With HSE06 with independent particles, at long wavelengths, we obtain for monoclinic MgTeO$_{4}$ [#13] a long-wave birefringence by independent particles on HSE06's bands of 0.066 and a long-wave refractive index by independent particles on HSE06's bands of 1.85.

Calculations on orthorhombic MgZn$_{2}$Se$_{3}$ [#36] with HSEsol yield an electronic permittivity of 5.37, a lowest optical vibration at Γ of 54 cm⁻¹ and a highest vibration at Γ, with the longitudinal shift of 315 cm⁻¹.

With AMSET without the carriers' screening of phonons (r²SCAN's bands fitted to HSE06's, with spin-orbit coupling), we obtain for sphalerite-type cadmium telluride a rate at which polar phonons scatter electrons in the pure crystal at 900 K of 92.1 per ps.

Calculations on monoclinic NiSnF$_{4}$ [#15] with r²SCAN+U yield a calculated least direct gap of 3.50 eV.

Calculations on the (211) surface plane of orthorhombic HfTaRe [#74] with r²SCAN yield a surface energy of 3.08 J/m2.

Calculations on tetragonal Ti$_{2}$Bi [#139] with r²SCAN+rVV10 yield an energy of formation of -0.24 eV/atom.

Calculations on cubic ordered Mg$_{0.25}$Zn$_{0.75}$O [#221] with r²SCAN+rVV10 yield a calculated band gap of 1.87 eV. In experiments on Mg0.25Zn0.75O (alloy, wurtzite, P63mc), the band gap is 3.8 eV (film, 300 K, optical absorption).

With r²SCAN, we obtain for Ho5S4 [R-3m] a spread of the superconducting gap over the Fermi surface in r2SCAN of 25 %, a coherence length without defects in r2SCAN of 185 nm, a London penetration depth without defects in r2SCAN of 79 nm, a product of λ and the phonons' mean square energy in r2SCAN of 155 meV² and a logarithmic mean energy of the phonons that couple of 11.3 meV.

With r²SCAN, we obtain for the (12-38) surface plane of rhombohedral Li$_{3}$ScIn$_{4}$ [#166] a work function of 3.79 eV.

Calculations on cubic Re$_{4}$As$_{5}$S$_{4}$ [#216] with r²SCAN, for the best-conducting or the mean polarisation (remark: above a zero of ε1 at 0.34 eV that is too damped to count) yield an energy of the lowest plasmon for the best-conducting or the mean polarisation of 22.05 eV.

Calculations on hexagonal lithium zinc antimonide with r²SCAN yield a density of 5.31 g/cm³, an energy above competing phases of -45 meV/atom and a cohesive energy of 2.32 eV/atom. Measurements on LiZnSb (P63mc) find a density of 5.222 g/cm³ (GaGeLi type).

With r²SCAN, we obtain for trigonal Fe$_{2}$Co$_{3}$Ga [#164] an energy of formation of -0.24 eV/atom.

With r²SCAN, we obtain for Ca4Ta2O9 [P-3c1] an electronic permittivity by r2SCAN of 3.63.

Calculations on monoclinic ordered ZnGeAs$_{0.5}$P$_{1.5}$ [#5] (temperature: 300, carriers: electrons, doping: 19) with r²SCAN's bands with HSE06's correction to the gap (with spin-orbit coupling) yield a calculated band gap with spin-orbit coupling of 1.77 eV.

With r²SCAN, we obtain for rhombohedral Sr$_{2}$Pd$_{2}$Ag$_{15}$ [#166] a volume of 19.6 Å³/atom.

With AMSET (on r²SCAN's bands), we obtain for monoclinic CaBiSe$_{2}$Br [#12] (wavelength: 355, thickness: 2000, diameter: 80, bias: 5, gap: HSE06, bands: semilocal, electron mobility: 30) (remark: with an input set by hand) a mobility of holes in the photodiode of 2.0 cm²/(V s).